Calculated properties

MgCdSeTe (space group Cc) by r2SCAN => mean atomic volume 31 Å³/atom
lead(IV) sulfide (PbS$_{2}$) (space group Pnnm) by HISS => calculated VBM–CBM gap 1.4 eV
Mo$_{2}$Se$_{3}$Te (space group P2/m) by HSE06+D3 => calculated VBM–CBM gap 1.2 eV [observed: Mo2Se3Te (alloy, P63/mmc): optical gap 1.42 eV (1 layer, photoluminescence peak)]
InFe$_{4}$Ta (space group F$\bar{4}$3m), neutral Ta-on-Fe antisite ($\mathrm{Ta_{Fe}}$), 24-atom simulation cell by rMS-RPBEl => near-Fermi-level density of states (DOS, window half-width ≈ 0.4 eV) 0.629 states/eV per atom, spin polarization near the Fermi level -2.53 %, total magnetization of the cell 24.57 μB, highest spin magnetic moment among all atomic sites 2.043 μB
Si$_{2}$Te$_{2}$I (space group P$\bar{1}$) by LDA => effective mass of electrons 0.72 m0
Ti4N3 (space group R-3m) by optPBE-vdW => near-Fermi-level density of states (DOS, window half-width ≈ 0.2 eV) 0.579 states/eV per atom
Zn$_{3}$Ca$_{2}$Sr$_{2}$ (space group R$\bar{3}$m), (0001) facet, film thickness 8.8 Å by HSE06 (remark: doubtful: it includes the strain energy of another functional's geometry) => specific surface energy 0.3 J/m^2
SnPdLa (space group Pnma) by HSEsol => mean atomic volume 24 Å³/atom
HgRbF$_{2}$Br (space group P2$_{1}$/m), (110) facet, film thickness 3.9 Å by PBEsol => ionisation energy 7.0 eV
Al$_{16}$Rh$_{7}$Ti$_{6}$ (space group Fm$\bar{3}$m), neutral vacant Ti site ($\mathrm{Va_{Ti}}$), 29-atom simulation cell by HSE06 => near-Fermi-level density of states (DOS, window half-width ≈ 0.4 eV) 0.417 states/eV per atom
InAg$_{3}$Mg$_{2}$ (space group P$\bar{3}$m1), (10$\bar{1}$0) facet, film thickness 16.2 Å by vdW-DF3-opt1 (remark: doubtful: it includes the strain energy of another functional's geometry) => specific surface energy 1.0 J/m^2
TaS$_{2}$H (space group R3m), neutral vacant S site ($\mathrm{Va_{S}}$) (site 2 of 2), 28-atom cell, chemical potentials of the pure elements by HSE06+D3(BJ) (remark: doubtful: it includes the strain energy of another functional's geometry) => ΔE$_{f}$ 3.4 eV
CoTi$_{6}$Se$_{2}$ (space group P$\bar{6}$2m) by PBEsol => E$_{f}$ -0.7 eV/atom
tungsten(VI) dichloride dioxide (WO$_{2}$Cl$_{2}$) (space group Cc) by LDA (remark: doubtful: it includes the strain energy of another functional's geometry) => E$_{f}$ -1.8 eV/atom [observed: WO2Cl2 (phase not stated): formation enthalpy -791 kJ/mol (single crystal)]
BaGeAs$_{2}$O$_{8}$ (space group C2/m), neutral vacant O site ($\mathrm{Va_{O}}$) (site 3 of 3), 36-atom cell, chemical potentials of the pure elements by r2SCAN+D3(BJ) (remark: doubtful: it includes the strain energy of another functional's geometry) => ΔE$_{f}$ 3.1 eV
ZrCa$_{6}$Se$_{8}$ (space group I4/mmm), Br at the Se position ($\mathrm{Br_{Se}}$) (6-fold site), site fraction 1/16 by PBEsol => calculated largest energy gap near the Fermi level 1.590 eV, calculated highest occupied to lowest unoccupied eigenvalue gap 0.000 eV